DFT results

According to optB88-vdW, hexagonal TiClI3 (space group P6_3mc) (at 6 GPa) has a volume of 30.9 A^3/atom.

According to HSE, orthorhombic copper sulfide (CuS2) (space group Pnnm) has a computed electronic band gap of 0.00 eV. Measurements on CuS2 (Pa-3) find a band gap of 0 eV (a metal, no gap).

At the r²SCAN level, TaPt5 (space group C2/m) shows a volume of 15.5 A^3/atom.

At the GGA-PBEsol level, triclinic GaLuRb2BrCl5 (space group P1) shows a volume of 31.1 A^3/atom.

At the rev-vdW-DF2 level, orthorhombic intermetallic Sr2Cu2In (space group Immm) shows an average DOS within approximately ±0.2 eV of the Fermi level of 0.547 states/eV per atom.

According to DSH, alpha-MgCl2 (space group R-3m) has a computed electronic band gap of 9.02 eV. Experiment gives it a band gap of 9.2 eV.

According to HLE17, triclinic AlAg2AsS4 (space group P1) has an orientationally averaged effective hole mass (harmonic average) of 1.544 m0.

At the r²SCAN level, rhombohedral Al5P2As2Bi (space group R3m) (-1% biaxial strain in the (0001) plane) shows a lattice strain perpendicular to the (0001) planes of 0.512 %.